Computed values

* gamma''-Ni₃Nb, -1.5% equibiaxial strain in (001): r2SCAN density of states within about 0.2 eV of the Fermi energy 0.390 states/eV per atom, avg. Fermi velocity v_F 4.262 10⁵ m/s, strain energy per atom 6.208 meV atom⁻¹, average in-plane stress (σ_xx + σ_yy)/2 (tensile > 0) -5.416 GPa
* Mn4FeAl2O (P-3m1): GAM (remark: doubtful) cell volume per atom 14.0 Å3/atom
* MnGe₂ (P4/mmm, No. 123), ferromagnetic: LDA cell volume per atom 14.1 Å3/atom
* NiSbSn (R3̄m, No. 166), -1.5% equibiaxial strain in (0001): HSE06 density of states within about 0.2 eV of the Fermi energy 0.420 states/eV per atom
* CdAl4Sb4Se (R3m), +2.4% uniaxial strain along [11-20], other dimensions held: r2SCAN theoretical min. direct gap 1.086 eV
* Ni₁₁Ir (P6̄2m, No. 189): r2SCAN E_f 0.03 eV/atom
* Pd8SeS (P-4), -0.8% uniaxial strain along [100]: r2SCAN cell volume per atom 15.4 Å3/atom
* CdRbCl₃ (Pm3̄m, No. 221), cell parameters taken from RbMnCl₃: MACE-MPA-0 (machine-learned potential) longitudinal wave velocity of the polycrystalline aggregate 4.386 km/s, transverse acoustic velocity v_T in polycrystalline form 2.131 km/s, Debye temperature derived from elastic moduli 239.7 K
* Co2Ga3 (P-3m1): SevenNet-0 (machine-learned potential) Voigt–Reuss–Hill shear modulus 42.03 GPa, E_VRH 113.4 GPa, second-order elastic constant C11 178.1 GPa, second-order elastic constant C12 101.0 GPa, second-order elastic constant C13 81.05 GPa, second-order elastic constant C33 252.9 GPa
* ZnSnPb₂S₄ (Pm, No. 6), P = 4 GPa: r2SCANh theoretical min. direct gap 2.034 eV
* Zn₂SnSiBi₄ (I4̄, No. 82): PET-OMAD-S (machine-learned potential) E_f 0.18 eV/atom
* BiZnPbH (P3m1, No. 156): PBEsol density of states within about 0.2 eV of the Fermi energy 0.111 states/eV per atom
* Nb₃ScYC₄ (Cm, No. 8), +1.2% equibiaxial strain in (001): r2SCAN unit-cell parameter a 10.79 Å, cell length b 3.247 Å, lattice constant c 8.068 Å, density ρ 6.150 g/cm3, nearest-neighbor distance averaged over all atoms 2.194 Å, minimum distance from Sc to its nearest neighbors 2.261 Å
* Mn₃BaO₄ (Cmmm, No. 65): r2SCAN (remark: doubtful: it includes the strain energy of another functional's geometry) E_f -2.01 eV/atom
* theta-Al₂O₃, +3.6% strain applied along the [100] axis: rigid-ion Morse (force field) cell volume per atom 9.0 Å3/atom [experiment: unstrained Al2O3 (C2/m): volume = 9.37 Å³/atom (diffraction)]
* NbOBr₂I (C2, No. 5): GW (G₀W₀@HSE06) theoretical min. direct gap 2.796 eV